Computed values

[SevenNet-0 (machine-learned potential)] Al3AsGa3N5 [P3m1]: atomic volume = 13.1 A^3/atom
[HSE06] AlInPd2Ta2 [P-4m2]: atomic volume = 18.8 A^3/atom
[PBEsol] CaO6TeZr [P312]: atomic volume = 13.7 A^3/atom
[r²SCAN] CdF6K2Zn [Fm-3m]: atomic volume = 15.0 A^3/atom
[PBEsol] Ca2Fe2Ge2N [C2/m]: atomic volume = 15.9 A^3/atom
[PBEsol] MnZn12 [Im-3]: atomic volume = 14.4 A^3/atom
[MACE-MPA-0 (machine-learned potential)] FeLa2Sn [Pnma] (remark: doubtful: it relaxed to a cell whose proportions differ from the given one's by over 8%): atomic volume = 28.5 A^3/atom
[PBEsol] Cs2NbBr2I4 [I4/mmm]: atomic volume = 38.6 A^3/atom
[rev-vdW-DF2] MoSSe3W [Pm], +1.6% uniaxial strain parallel to [010]: atomic volume = 20.1 A^3/atom
[optPBE-vdW] Hg3S5Zn2 [R3m], ε_biax = -1% in the (11-20) plane: atomic volume = 24.2 A^3/atom
[r²SCAN] N8Sc3Ti5 [R-3m], +2% uniaxial strain parallel to [1-100]: atomic volume = 10.3 A^3/atom
[HSE06] Ti2NbSiGe5 [C2], at 4 GPa: atomic volume = 15.0 A^3/atom
[PBEsol] Ag4In4S6TeSe [P1]: atomic volume = 25.2 A^3/atom
[SCAN] MoRu2Zn [Fm-3m]: atomic volume = 13.9 A^3/atom
[HSE06] BaCa3Se4 [I4/mmm]: atomic volume = 29.1 A^3/atom
[LDA] Br [I4/mmm]: atomic volume = 26.4 A^3/atom; vs expt.: Br (Cmce): volume = 32.99 Å³/atom (170 K, diffraction)
[PBEsol] AsCo2MgP [Cm] (remark: doubtful: it relaxed to a cell whose proportions differ from the given one's by over 8%): atomic volume = 13.7 A^3/atom
[PET-OMAD-S (machine-learned potential)] GeLa4Mg3 [P4/mmm], ε_biax = +1.5% in the (110) plane: atomic volume = 29.2 A^3/atom
[r²SCAN] InNi2Ta [P4/mmm]: atomic volume = 15.0 A^3/atom
[r²SCAN] CuSe2Tl [P-4m2]: atomic volume = 25.8 A^3/atom; vs expt.: CuSe2Tl (I-42d): volume = 24.81 Å³/atom (diffraction)
[r²SCAN] CCaRu [P4/nmm], at 6 gigapascals: atomic volume = 17.2 A^3/atom
[r²SCAN] Ir3Co [I4/mmm], -2% uniaxial strain along [001] (remark: doubtful): atomic volume = 13.5 A^3/atom
[MACE-MPA-0 (machine-learned potential)] A15 AuNb3, ε_biax = +1.5% in the (111) plane: atomic volume = 18.1 A^3/atom; vs expt.: unstrained AuNb3 (Pm-3n): volume = 17.73 Å³/atom (diffraction)
[rev-vdW-DF2] Pt3S5Se5Sn2 [P3m1], at 8 gigapascals: atomic volume = 18.7 A^3/atom
[HSE06] Au2MoO4 [Fd-3m]: atomic volume = 15.2 A^3/atom
[r2SCAN+SOC] AuIn5La [P4/mmm]: atomic volume = 25.5 A^3/atom
[HSE06] Au2BiSr2 [Immm]: atomic volume = 28.9 A^3/atom
[Stillinger-Weber (force field)] Hg4ZnSeTe4 [R3m], +0.5% uniaxial strain along [0001]: atomic volume = 31.5 A^3/atom
[MACE-MPA-0 (machine-learned potential)] CrN6TiZr4 [C2/m]: atomic volume = 11.5 A^3/atom
[PBEsol] MnO2 [Pnnm], ε_biax = +0.5% in the (001) plane: atomic volume = 9.1 A^3/atom; vs expt.: unstrained MnO2 (P42/mnm): volume = 9.24 Å³/atom (diffraction)
[r2SCAN+D3(BJ)] In2Ga2Te3O3 [Cm]: atomic volume = 22.7 A^3/atom
[PBEsol] Al6CuRu2 [C2/m], at 10 gigapascals: atomic volume = 13.1 A^3/atom